First-principles data

Sr2CrTaO6 (Fm-3m), spins ferromagnetic / r2SCAN meta-GGA / lattice parameter along the a axis 7.904 angstrom / volumetric mass density 6.782 g/cm3 / nearest-neighbor distance averaged over all atoms 2.139 angstrom [experiment: Sr2CrTaO6 (Fm-3m): a = 7.883 Å (295 K, neutron powder diffraction)]
rock-salt BaO (Fm-3m) / HSE06 hybrid DFT / lattice parameter along the a axis 5.529 angstrom / volumetric mass density 6.025 g/cm3 / nearest-neighbor distance averaged over all atoms 2.765 angstrom / distance from oxygen to the closest atom in its first coordination shell 2.765 angstrom / longest O–neighbour distance in the first coordination sphere 2.765 angstrom [experiment: a = 5.52 Å (sodium chloride structure, 298 K), density = 5.992 g/cm³ (cubic, single crystal, 298 K)]
BiLaNa2S4 (P-1, No. 2) / r2SCAN meta-GGA / lattice parameter along the a axis 8.198 angstrom / cell length b 8.257 angstrom / c-axis length 9.177 angstrom / volumetric mass density 4.404 g/cm3 / nearest-neighbor distance averaged over all atoms 2.860 angstrom / distance from sodium to the closest atom in its first coordination shell 2.900 angstrom
AsBa2BiHg (Cmc21, No. 36) / r2SCAN meta-GGA / lattice parameter along the a axis 4.839 angstrom / cell length b 17.58 angstrom / c-axis length 8.492 angstrom / volumetric mass density 6.981 g/cm3 / nearest-neighbor distance averaged over all atoms 3.057 angstrom
Al4As3B2N2P (P1, No. 1), P = 10 GPa / HSE06 hybrid DFT / lattice parameter along the a axis 5.823 angstrom / cell length b 5.900 angstrom / c-axis length 5.900 angstrom / volumetric mass density 4.144 g/cm3 / nearest-neighbor distance averaged over all atoms 1.831 angstrom / distance from boron to the closest atom in its first coordination shell 1.523 angstrom
Cd2InSbO6 (R3) / HSE06 hybrid DFT / lattice parameter along the a axis 5.545 angstrom / c-axis length 14.16 angstrom / volumetric mass density 7.365 g/cm3 / nearest-neighbor distance averaged over all atoms 2.052 angstrom / distance from antimony to the closest atom in its first coordination shell 1.981 angstrom / longest Sb–neighbour distance in the first coordination sphere 2.009 angstrom [experiment: Cd2InSbO6 (rhombohedral Mg3TeO6 type, R-3): density = 7.01 g/cm³ (X-ray density)]
Ca2I6Mn (P-31m, No. 162), P = 1 GPa / r2SCAN+rVV10 / lattice parameter along the a axis 7.457 angstrom / c-axis length 6.778 angstrom / volumetric mass density 4.560 g/cm3 / nearest-neighbor distance averaged over all atoms 2.961 angstrom
F6InVZn (P312, No. 149), without spin polarization / r2SCAN meta-GGA / lattice parameter along the a axis 5.352 angstrom / c-axis length 5.836 angstrom / volumetric mass density 3.959 g/cm3 / nearest-neighbor distance averaged over all atoms 2.043 angstrom
C3S8 (P-1, No. 2), P = 6 GPa / r2SCAN+D3(BJ) / lattice parameter along the a axis 3.873 angstrom / cell length b 8.786 angstrom / c-axis length 11.05 angstrom / volumetric mass density 2.680 g/cm3 / nearest-neighbor distance averaged over all atoms 1.734 angstrom / distance from carbon to the closest atom in its first coordination shell 1.360 angstrom [experiment: C3S8 (P-1): a = 4.42, b = 9.136, c = 11.762 Å (X-ray diffraction, on the paper's own axes)]
Ge3Pt2Se5 (R-3m, No. 166), P = 12 GPa / r2SCAN meta-GGA / lattice parameter along the a axis 3.743 angstrom / c-axis length 44.07 angstrom / volumetric mass density 9.346 g/cm3 / nearest-neighbor distance averaged over all atoms 2.595 angstrom / distance from platinum to the closest atom in its first coordination shell 2.557 angstrom / longest Pt–neighbour distance in the first coordination sphere 2.569 angstrom
Cu3Ga2Pt2 (R3m, No. 160), under uniaxial strain of +3% in the [0001] direction / r2SCAN meta-GGA / lattice parameter along the a axis 2.759 angstrom / c-axis length 44.59 angstrom / volumetric mass density 12.21 g/cm3 / nearest-neighbor distance averaged over all atoms 2.635 angstrom / distance from gallium to the closest atom in its first coordination shell 2.604 angstrom / longest Ga–neighbour distance in the first coordination sphere 2.759 angstrom
Cd6STe5 (P3m1, No. 156) / HSE06 hybrid DFT / lattice parameter along the a axis 4.566 angstrom / c-axis length 22.40 angstrom / volumetric mass density 5.520 g/cm3 / nearest-neighbor distance averaged over all atoms 2.766 angstrom